First-principles data

Be2STe (Pmc21) / r2SCAN / hole mass (harmonic mean over directions): 0.439 m_e
triclinic C₁₇H₂₂B₁₀ (No. 2), at 1 GPa / r2SCAN+D3(BJ) (remark: doubtful) / hole mass (harmonic mean over directions): 3.629 m_e
orthorhombic Ge₂SnSiO₈ (No. 47), -2% uniaxial strain along [001] / PBEsol / hole mass (harmonic mean over directions): 1.367 m_e / energy relative to the unstrained cell: 5.882 meV/atom / uniaxial stress, positive in tension: -9.525 GPa
Li5RuO4 (C2/m) / r2SCAN / hole mass (harmonic mean over directions): 2.521 m_e / largest spin moment on one atom: 2.267 μB
trigonal Mg₂PbZnS₄ (No. 156) / PBEsol (remark: doubtful) / hole mass (harmonic mean over directions): 1.592 m_e
monoclinic sulphur trioxide (No. 14), +6.75% shear strain between [001] and [010] / optB88-vdW / hole mass (harmonic mean over directions): 3.572 m_e
monoclinic C₂H₁₂Ga₂N₂ (No. 14) / rVV10 (remark: doubtful) / hole mass (harmonic mean over directions): 2.243 m_e
tetragonal bismuth oxyselenide (No. 139), +1.5% uniaxial strain along [100], other dimensions held / PBEsol+D3(BJ) (remark: doubtful: the gap is so narrow that the bands may be inverted) / hole mass (harmonic mean over directions): 0.468 m_e; vs measured: unstrained Bi2O2Se (I4/mmm): hole mass 0.3 m_e (single crystal, transverse, ARPES)